DFT results

r2SCAN+D3(BJ) gives the YTaN$_2$O (010) surface [Pmc2$_1$, no. 26] (12.2 Å slab) a theoretical VBM–CBM gap of 2.5 eV. Measurements on bulk YTaN2O (alloy, Pnma) find a band gap of 2.1 eV (diffuse reflectance).
HSE06 predicts that BaAlGaSe$_4$ [Ama2, no. 40] has a theoretical VBM–CBM gap of 3.4 eV.
HSE06 predicts that the Ga$_5$N$_2$P$_2$Sb (11$\bar{2}$0) surface [R3m, no. 160] (3.6 Å slab) has a theoretical VBM–CBM gap of 2.6 eV.
N12-SX predicts that InPbClI$_2$ [Cmcm, no. 63] has a theoretical VBM–CBM gap of 2.9 eV.
HISS+SOC gives CdI2-type SiS$_2$ a theoretical VBM–CBM gap of 2.6 eV.
HSE06 gives MgHgZn2Te4 [I-4] a theoretical VBM–CBM gap of 1.7 eV.
TM gives Ca$_4$Ag$_4$Bi$_3$Sb [Pm, no. 6] a theoretical VBM–CBM gap of 0.0 eV.
PBEsol predicts that the Na$_4$AgCl$_5$ (11$\bar{2}$0) surface [R$\bar{3}$m, no. 166] (5.9 Å slab) has a theoretical VBM–CBM gap of 2.6 eV.